According to r2SCAN+rVV10, vanadium at the Mo position in Ta$_{3}$Mo$_{2}$ intermetallic [I4/mmm, #139] (1-in-10 replacement) has a substitutional energy of 0.51 eV.
According to PBEsol, a neutral interstitial B atom in NbCo$_{5}$ intermetallic [F-43m, #216] (supercell size: 24 atoms, chemical potential limit: Nb-rich) has a formation enthalpy of 0.16 eV.
At the HSE06 level, Sc$_{3}$Rh$_{2}$PdGa$_{3}$ intermetallic [P31m, #157] shows a N(E) within ~0.4 eV of E$_{F}$ of 0.549 states/eV per atom.
According to PBEsol+DMFT, a neutral vacant Tl site in lithium thallium iron fluoride (LiTl$_{2}$FeF$_{6}$) [Fm-3m, #225] (40 atoms per supercell) has a largest lasting magnetic moment of any d shell in the paramagnetic regime of 4.814 μ_B and a maximum short-time (τ = 0) d-shell moment of 4.831 μ_B.
At the r2SCAN level, RbAgH$_{2}$Br$_{4}$ [I222, #23] shows a m$_{e}$* of 0.39 m₀.
At the r2SCAN+rVV10 level, Ru at the Fe position in FePd$_{6}$In intermetallic [P4/mmm, #123] (1-in-4 replacement) (remark: doubtful: it includes the strain energy of another functional's geometry) shows a substitutional energy of 1.03 eV.
According to HSE06+D3, a sheet of BiSeBr [P63mc] (3 layers) has a calculated VBM–CBM gap of 1.56 eV. Experimentally, bulk BiSeBr (Pnma) has an optical gap of 1.54 eV (light polarised E perpendicular to c).
According to r2SCAN+rVV10, the (100) facet of Sr$_{2}$MnO$_{3}$F [P4/nmm, #129] (3.8 Å thick film) (remark: not the ground state) has a magnetic moment of 0.57 μB per atom.
At the r2SCAN level, a neutral Al-on-Sc antisite (8-fold site) in Sc3Cu2Al [P4/mmm] (24-atom cell, from the pure elements) shows a formation enthalpy of 0.16 eV.
According to LDA, a neutral vacant Al site in zirconium aluminum carbide (Zr$_{5}$AlC$_{2}$) [P-6m2, #187] (32 atoms per supercell) has a N(E) within ~0.4 eV of E$_{F}$ of 0.685 states/eV per atom.
At the HSE06 level, the (100) surface of CeFe2P2 [I4/mmm] (3.8 Å film) (remark: doubtful) shows a N(E) within ~0.2 eV of E$_{F}$ of 0.350 states/eV per atom.
At the AM05 level, a neutral O vacancy (4-fold site) in CsFeMo2O8 [P-3] (36-atom cell, from the pure elements) (remark: not the ground state; doubtful: it includes the strain energy of another functional's geometry) shows a formation enthalpy of 4.16 eV.
According to PBEsol, Zn at the Tl position in palladium silver thallium chloride (PdAgTl$_{2}$Cl$_{6}$) [Fm-3m, #225] (1-in-8 replacement) (remark: doubtful) has a N(E) within ~0.4 eV of E$_{F}$ of 0.301 states/eV per atom.
At the r2SCAN level, fluorite-type PtSn$_{2}$ shows a volume per atom of 22.7 A^3/atom. Measurements on it find a volume of 22.19 Å³/atom (diffraction).
At the r2SCAN level, Au at the Rh position (site 1 of 2) in IrRh$_{3}$ intermetallic [I4/mmm, #139] (1-in-24 replacement) shows an a of 3.819 angstrom, a unit cell dimension c of 7.642 angstrom, an average distance from the dopant site to its 12 nearest neighbors of 2.742 angstrom and an atomic volume change ΔΩ/Ω$_{0}$ of 0.765 %.
According to HSE06, GaPSSe$_{3}$ [P1, #1] has an a of 5.808 angstrom, a cell length b of 5.912 angstrom and a unit cell dimension c of 6.126 angstrom.
According to PBEsol, Er at the Sr position in cubic perovskite SrTiO$_{3}$ (1-in-8 replacement) (remark: doubtful: the cell's symmetry or starting geometry may have kept it from a lower structure) has a calculated widest band gap in the vicinity of the Fermi level of 0.964 eV. In experiments on undoped SrTiO3 (cubic perovskite, Pm-3m), the band gap is 3.18 eV.
According to PBEsol+D3, Sb2S2Te [R-3m] (remark: doubtful: it relaxed to a cell whose proportions differ from the given one's by over 8%) has a m$_{e}$* of 0.11 m₀.
According to r2SCAN+rVV10, W at the Sb position (5-fold site) in stibnite Sb$_{2}$S$_{3}$ [Pnma, #62] (1-in-16 replacement) has a total spin magnetic moment of the cell of 3 μ_B.
At the rev-vdW-DF2 level, Ba at the Sr position (site 2 of 2) in strontium copper oxide (Sr$_{5}$Cu$_{2}$O$_{8}$) [I4/mmm, #139] (1-in-15 replacement) (remark: doubtful: it includes the strain energy of another functional's geometry) shows a substitutional energy of 0.56 eV.
According to r2SCAN, the (001) surface of KZrF5 [Immm] (9.1 Å film) has an ionisation energy of 9.92 eV.
At the GAM level, TiNbVSn intermetallic [F-43m, #216] (remark: doubtful) shows a magnetic moment of 0.04 μB per atom.
At the BEEF-vdW level, Y$_{5}$Zn$_{2}$Bi intermetallic [I4/mcm, #140] shows a N(E) within ~0.4 eV of E$_{F}$ of 0.989 states/eV per atom.
According to r2SCAN, gallium aluminum phosphide (GaAlP$_{2}$) [R-3m, #166] has an a of 3.852 angstrom, a unit cell dimension c of 38.79 angstrom, a calculated density of 3.171 g/cm^3, a mean nearest-neighbor separation of 2.300 angstrom and a separation of the closest pair of atoms of 2.215 angstrom.